Crystal	Space group	System	Method	Remark	Volume per atom [Å³ per atom]	lab value
Au₂In₄Sn intermetallic	No. 107	under uniaxial strain of -1.2% in the [001] direction	PET-OMat-S (machine-learned potential)	-	24.7	-
CaPb₂Te₃ (calcium lead telluride)	No. 15	-	PET-MAD-S 1.6 (machine-learned potential)	-	34.2	-
C28H30O2S2	P-1	-	r²SCAN+D3(BJ)	-	9.3	volume = 9.95 Å³/atom (293 K, diffraction)
MgPb₄S₂Se₃	No. 166	-	DFT (PBEsol)	-	25.7	-
PuSn₃ intermetallic	No. 221	-	hybrid DFT (HSE06)	not the ground state	25.3	volume = 24.81 Å³/atom (diffraction)
HfVSb	I4/mmm	-0.5% biaxial strain in the (110) plane	DFT (PBEsol)	-	18.6	-
K2CuAuCl6	I4/mmm	+0.5% biaxial strain in the (001) plane	SevenNet-0 (machine-learned potential)	-	27.2	-
CoMnVS₄ (cobalt manganese vanadium sulfide)	No. 8	spin spiral, turn angle 120°	DFT (PBEsol)	-	13.3	-
SnBe₂GeAs₄	No. 82	-	MACE-MPA-0 (machine-learned potential)	-	21.5	-
MnCoIn	I4mm	-	DFT (r2SCAN)	-	15.2	-
In₄B₃P₇	No. 44	at 6 GPa	DFT (r2SCAN)	-	17.7	-
MgGaF5	C2/c	-	DFT (r2SCAN)	-	11.7	-
Ba₄SrMgN₂Bi₂	No. 65	-	DFT (r2SCAN)	-	30.7	-
Fe₂Pt₃Pd₂ intermetallic	No. 12	-	hybrid DFT (HSE06)	-	14.7	-
Ni2CuSn4	R-3m	-	vdW-DF3-opt2	-	18.8	-
ScPtCuZn intermetallic	No. 216	-	PET-OMat-S (machine-learned potential)	-	15.7	-
C₄Cl₆Ge₂O₄Ru	No. 14	at 2 GPa	optB88-vdW	-	19.3	C4Cl6Ge2O4Ru (P21/c) at ambient pressure: volume = 22.58 Å³/atom (diffraction)
Ti3Co2Au3	P-62m	-	DFT (LDA)	-	14.2	-
YUO₄ (yttrium uranium oxide)	No. 123	under biaxial strain of +1.6% in the (001) plane	MACE-MPA-0 (machine-learned potential)	-	13.2	-
SrPtSn2Ge	I4mm	-	r²SCAN+rVV10	-	23.9	-
Nb₃ZnIn₂ intermetallic	No. 123	at 9 GPa	PET-OMAD-S (machine-learned potential)	-	16.8	-
Pt3Pd2Cu	P-3m1	at 3 GPa	DFT (LDA)	-	13.8	-
CuSnSb (copper tin antimonide)	No. 156	-	SevenNet-l3i5 (machine-learned potential)	doubtful: it relaxed to a cell whose proportions differ from the given one's by over 8%	25.0	-
FeMn₂TiO₆ (iron manganese titanium oxide)	No. 146	-	DFT (PBEsol)	-	9.9	-
CoPtO4	I41md	spins ferromagnetic	DFT (r2SCAN)	-	10.0	-
YB₆ (yttrium boride)	No. 221	-	PET-MAD-S 1.6 (machine-learned potential)	-	9.6	-
Sc2HfNiCu2Al3	Amm2	+3.6% biaxial strain in the (001) plane	DFT (PBEsol)	-	16.5	-
CdRhSi₂ (cadmium rhodium silicide)	No. 129	-	DFT (PBEsol)	-	15.7	-
BaCa₃Rh₆Cu₂ intermetallic	No. 160	under uniaxial strain of -3.6% in the [0001] direction	hybrid DFT (HSE06)	-	17.7	-
As₂O₃	No. 160	-	vdW-DF2	doubtful: it relaxed to a cell whose proportions differ from the given one's by over 8%	19.0	As2O3 (P21/c): volume = 16.34 Å³/atom (298 K, diffraction)
CoMgIn3	Pm-3m	-	PET-OMat-S (machine-learned potential)	-	24.8	-
C₄H₈N₂O₂Se	No. 2	under uniaxial strain of +1.5% in the [010] direction	r²SCAN+D3(BJ)	-	9.7	-